Calculated properties

Formula, Space group, System, Method, Volume per atom [Å^3/atom], measured
TaNbPd2, P4/mmm, -, r2SCAN+D3(BJ)-ATM+SOC, 15.9, -
SrBa2Br5Cl, Cm, -, DFT (PBEsol), 34.3, -
BaPtZn2Si, I4mm, -, hybrid DFT (HSE06), 20.9, -
K2ThBr6, P-31m, -, rVV10, 38.9, -
TiIrGe, P-6m2, under uniaxial strain of -0.75% in the [0001] direction, PET-OMat-S (machine-learned potential), 15.2, -
NbFeSb, F-43m, under biaxial strain of -3% in the (001) plane, PET-MAD-S 1.6 (machine-learned potential), 16.6, -
BaAu2P4, I4/mmm, -, AM05, 21.2, "BaAu2P4 (Fddd): volume 22.54 Å³/atom (293 K, diffraction)"
MgCd2ZnS4, Pm, -, DFT (PBEsol), 22.7, -
SnSe, Fmm2, at 4 gigapascals, DFT (LDA), 24.4, SnSe (Fm-3m) at ambient pressure: volume 27.27 Å³/atom (diffraction)
Cu2In2SO3, Cm, -, DFT (r2SCAN), 14.7, -
ferroelectric LiNbO3, -, -, TM, 10.5, "volume 10.61 Å³/atom (293 K, diffraction)"
Sr2GeSiN4, I-4, -, r2SCAN+D3(BJ), 13.5, -